DFT results

HfZr$_2$VN$_4$ (space group Pmm2) by DFT (LDA) → total magnetic moment per atom 0.10 Bohr magnetons per atom
HfZrSe$_4$, nanosheet, biaxial in-plane strain ε = +3% by HSE06@PBE → ionization energy 6.31 eV
Zr4HfN5 (space group R-3m) by DFT (LDA) → near-Fermi-level density of states (DOS, window half-width ≈ 0.2 eV) 0.325 states/eV per atom
brookite TiO$_2$ by DFT-PBEsol → calculated min. direct gap 2.307 eV; vs experimental value: band gap 3.2 eV (brookite, direct)
NbNi$_3$ (space group Pmmn) by PET-OMat-S (machine-learned potential) → V/N 12.4 Å3/atom; vs experimental value: volume 12.32 Å³/atom (diffraction)
TiSiC2 (space group P63mc) by PET-OMAD-S (machine-learned potential) → VRH shear modulus G 77.32 GPa, VRH-averaged elastic modulus E 203.1 GPa, elastic stiffness coefficient c$_{11}$ 319.7 GPa, elastic stiffness coefficient c$_{12}$ 105.3 GPa, elastic stiffness coefficient c$_{13}$ 122.9 GPa, elastic stiffness coefficient c$_{33}$ 289.9 GPa
LiNbO3-type ZnGeO3 (space group R3c) by DFT-PBE (remark: doubtful: it includes the strain energy of another functional's geometry) → formation energy -1.39 eV per atom
AsI$_3$, nanosheet by HSE06@PBE → ionization energy 6.49 eV
GaAl$_5$P$_3$Sb$_3$ (space group Cm) by PET-OMat-S (machine-learned potential) → formation energy -0.28 eV per atom
Sn$_3$C$_2$Ge (space group I$\bar{4}$m2) by revPBE → V/N 21.0 Å3/atom
TiNbCo$_6$ (space group P4/mmm) by SevenNet-l3i5 (machine-learned potential) → formation energy -0.25 eV per atom
Ti$_4$NbN$_5$ (space group I4/m) by DFT-PBE → formation energy -1.60 eV per atom
TiTaSe$_4$ (space group P$\bar{3}$m1) by rVV10 → near-Fermi-level density of states (DOS, window half-width ≈ 0.2 eV) 0.466 states/eV per atom
Ru3Nb2N5 (space group R-3m) by PET-OMat-S (machine-learned potential) → V/N 10.2 Å3/atom
WS$_2$, nanosheet, biaxial in-plane strain ε = +1% by PET-OMat-S+D3(BJ) (machine-learned potential) → softest optical mode frequency at q = 0 (negative if unstable) 288.3 cm-1
FeVN$_2$Cl$_2$ (space group P$\bar{6}$m2), -1% [1$\bar{1}$00] uniaxial strain by rev-vdW-DF2 → near-Fermi-level density of states (DOS, window half-width ≈ 0.2 eV) 0.436 states/eV per atom, spin polarisation near the Fermi level 17.36 %, largest local spin magnetic moment μ$_{spin}$ 3.398 Bohr magnetons, ΔE vs. the undeformed cell 0.744 meV/atom, uniaxial stress σ (positive in tension) -1.551 GPa